Calculated properties

WZ InP, (10-10) facet, 10.7-Å-thick slab by DFT (LDA) → mean distance to the closest neighbouring atom 2.484 Å, film thickness (nucleus to nucleus) 8.828 Å, shortest nearest-neighbor distance 2.427 Å
Sr4HfZr3O12 (P4/m) by SevenNet-0 (machine-learned potential) → cell volume per atom 14.3 Å3/atom
AlN by TPSS (remark: doubtful: it includes the strain energy of another functional's geometry) → formation energy from the elements -1.49 eV per atom [lab value: formation enthalpy = -318 kJ/mol (298.15 K)]
ScInN2 (R-3m), (11-20) facet, 9.9-Å-thick slab by DFT-r2SCAN → EA 3.76 eV
MoSTe (Cm), sheet, 1-layer slab by DFT-PBE → calculated direct band gap 1.372 eV
In3Ga2Al3N8 (Cm) by vdW-DF → cell volume per atom 13.4 Å3/atom
WMoS4 (Pmma), sheet, 2-layer-thick film by HSE06@PBE → EA 3.80 eV
CdHgSSe (R3m), neutral S on the Se site (SSe), cell size N_atoms = 28 by HSEsol → calculated max. energy gap near E_F 0.777 eV, calculated HOMO-LUMO gap 0.777 eV
Ga4AlSb5 (Cm), Ge substituting for Sb (site 3 of 5), 1 in 15 by DFT-PBEsol → lattice constant a 7.467 Å, length of lattice vector b 4.314 Å, unit-cell parameter c 17.73 Å, doped-site bond distance d_avg, averaged over the 4 nearest neighbours 2.457 Å, volume change per atom -1.575 %
YGa2Al3N6 (Cm), neutral Al vacancy (VAl) (site 3 of 3), cell size N_atoms = 36 by DFT-PBE → mean outward NN displacement Δr around the defect 0.300 Å, largest atomic shift in the host crystal 0.404 Å
MnFeGe2 (P21) by PET-OMat-S (machine-learned potential) (remark: without LO-TO splitting) → top zone-centre optical mode 301 1/cm
Cu2InGaO4 (P-3m1), neutral O vacancy (next to 1 Cu), 32-atom cell by PBE+D4 → calculated max. energy gap near E_F 0.862 eV, calculated HOMO-LUMO gap 0.862 eV
Cu3Au-type Pt3Cd, substitutional Pb impurity at the Cd site (PbCd), 1-in-8 replacement by DFT-PBEsol → density of states within about 0.4 eV of the Fermi energy 0.795 states/eV per atom
Sn6Al2Si13Ge21 (P1), dopants on mutually distant sites by DFT (LDA) (remark: doubtful: it includes the strain energy of another functional's geometry) → energy change ΔE on forming the pair from isolated defects 0.243 eV
GaB2P3 (I-4m2), substitutional Ge impurity at the P site (GeP) (next to 2 B), 1-in-15 replacement by DFT (LDA) (remark: doubtful: it includes the strain energy of another functional's geometry) → ΔE_sub 1.16 eV
In6Te2Se3S (Cm), sheet, 2-layer-thick film by PBE+D3(BJ) → EA 4.42 eV
MgZn2Te3 (Imm2), substitutional Al impurity at the Zn site (AlZn), 1-in-10 replacement by DFT-PBEsol → lattice constant a 4.400 Å, length of lattice vector b 13.16 Å, unit-cell parameter c 6.235 Å, doped-site bond distance d_avg, averaged over the 4 nearest neighbours 2.673 Å, volume change per atom 1.496 %
WSSe (P-3m1), sheet, 4-layer-thick film by PBE+D3(BJ) → cleaving energy 0.62 J m-2
IrCo2Ga3 (P4/mmm), neutral Ga vacancy (VGa) (next to 8 Co and 6 Ga), relative to the pure elements, supercell of 24 atoms by SevenNet-0 (machine-learned potential) → defect formation energy 1.72 eV
Cs2CoNiCl6 (P-3m1) by DFT-PBE → maximum spin magnetic moment on a single atom 2.499 Bohr magnetons
Pb2Bi2Te5 (Cm) by DFT-PBEsol → formation energy from the elements -0.22 eV per atom [lab value: Pb2Bi2Te5 (P-3m1): formation enthalpy = -225 kJ/mol, or -0.259 eV/atom]
ZnCdGeSiO6 (R3), substitutional Al impurity at the Si site (AlSi), 1-in-4 replacement by DFT-PBE → net μ_spin per cell 0.999 Bohr magnetons, maximum spin magnetic moment on a single atom 0.074 Bohr magnetons
Zr2AlC MAX phase, substitutional B impurity at the C site (BC), 1-in-8 replacement by DFT-r2SCAN → lattice constant a 3.331 Å, unit-cell parameter c 14.61 Å, doped-site bond distance d_avg, averaged over the 6 nearest neighbours 2.343 Å, volume change per atom 0.880 %
MgZnF4 (Cmmm), (100) facet, 10.1-Å-thick slab by SevenNet-l3i5+D3(BJ) (machine-learned potential) → γ_surf 0.68 J m-2
cubic BAs (F-43m) by DFT-r2SCAN → calculated direct band gap 3.437 eV [lab value: smallest direct gap = 4.12 eV (zinc blende, 300 K, spectroscopic ellipsometry)]
InS (R3m), sheet, 4-layer-thick film by revPBE+D3(BJ) → calculated E_g 1.03 eV [lab value: bulk InS (orthorhombic, Pnnm): band gap = 2.11 eV (single crystal, 10 K, optical absorption)]
CdCl2-type NiI2, neutral interstitial Li atom (Li_i), cell size N_atoms = 24 by rev-vdW-DF2 → largest atomic shift in the host crystal 0.155 Å
Hf3ZrN4 (Pm-3m) by TPSS → calculated E_g 0.00 eV
GaAs by DFT-PBE → cell volume per atom 23.7 Å3/atom [lab value: volume = 22.59 Å³/atom (diffraction)]
TiSi2, (001) film, thickness ~11 Å, Hf replacing the outermost Ti atoms by DFT-PBEsol → mean distance to the closest neighbouring atom 2.551 Å, thickness between the outermost atoms 8.838 Å, substituent–host nearest-neighbor distance in the film 2.681 Å
Ta3B4 (Immm), (010) facet, 6.5-Å-thick slab by DFT-PBEsol → γ_surf 4.05 J m-2
Al3PAs2 (P3m1), (11-20) surface, 9.9 Å film by HSEsol → calculated E_g 1.52 eV